DFT results

hcp Cu in P63/mmc, +1.2% biaxial strain in the (11-20) plane by GFN1-xTB (tight binding) (remark: without LO-TO splitting) → highest optical phonon frequency at Γ 141 1/cm
CaMnFeBi2 in I-4m2 by PBE → magnetization M 1.0 Bohr magnetons per atom
MoWS₃Se, two-dimensional crystal by PBE (remark: doubtful) → VBM depth below vacuum 5.9 eV
CuIn5O8 in F-43m, +1% uniaxial strain along [001] by PBE → computed electronic band gap 0.0 eV
InAlGa₂S₆ in Cm by r2SCAN → computed smallest valence-to-conduction band gap at the same k-point 1.387 eV
Hf₂BiKO₆ in Pmm2, -3% uniaxial strain along [010] by r2SCAN → average electron effective mass 0.56 m_e
V₃Se₄ in C2/m by PBE+rVV10L → computed electronic band gap 0.0 eV
TaPb₂YO₆ in P4/mmm, on the lattice of ScPb2TaO6 by PBE → mean NN distance 2.152 Å, mean Y-site bond distance (CN = 6) 2.096 Å
PbCdSe2 in R-3m by LDA → formation energy per atom -0.5 eV atom⁻¹
Bi4Te2Se in R-3m by PBE+D3(BJ) (remark: without LO-TO splitting) → highest optical phonon frequency at Γ 140 1/cm
double perovskite NbScBa₂O₆ by r2SCAN → computed electronic band gap 3.1 eV
Ta2O5 in Cmmm, +1% biaxial strain in the (100) plane by r2SCAN+rVV10 → computed electronic band gap 2.6 eV [measured: unstrained Ta2O5 (phase not stated): band gap = 4.0 eV]
BN in P6̄m2 by GW (G0W0 from PBEsol) → computed electronic band gap 5.9 eV [measured: optical gap = 6.04 eV (deep-UV cryogenic micro-photoluminescence of the exciton)]
GeSnSTe in P4/mmm by PBE → computed electronic band gap 0.0 eV
CaPbF4 in P4/nmm by r2SCAN+D3(BJ) → computed electronic band gap 4.6 eV
Al₂Sc₂YN₅ in R3̄m by PBEsol (remark: without LO-TO splitting) → highest optical phonon frequency at Γ 701 1/cm
fcc In by PBE → total energy with respect to the body-centered cubic phase -10.64 meV per atom
ZnEuSiSe₄ in Ama2 by LDA → magnetization M 1.0 Bohr magnetons per atom
AlIn₂N₃ in P3m1 by PET-OMat-S (machine-learned potential) → volume per atom 14 Å³ per atom
MoW₂O₉ in Cmmm, -2% biaxial strain in the (001) plane by PBEsol → strain energy per atom 18.66 meV per atom, average in-plane normal stress (+ tensile, − compressive) -9.922 GPa
ZrHfO₄ in P4̄m2 by PET-OMat-S (machine-learned potential) (remark: without LO-TO splitting) → highest optical phonon frequency at Γ 640 1/cm
SnO in F4̄3m by r2SCAN+rVV10 (remark: doubtful: it includes the strain energy of another functional's geometry) → energy relative to the Cmc21 phase 494.0 meV per atom
NiRuZrSi₂ in I4̄m2 by PBE → density of states N(E) averaged over approximately EF ± 0.2 eV 0.495 states/eV per atom, Voigt–Reuss–Hill shear modulus 92.10 GPa, VRH Young's modulus 236.5 GPa, c11 279.2 GPa, c12 133.7 GPa, c13 125.9 GPa
Ni₂Pt₂SiGe₃ in Pm, +2% biaxial strain in the (001) plane by PBEsol → d_max from Ni to its first coordination shell 2.978 Å, strain along the (001) plane normal -2.312 %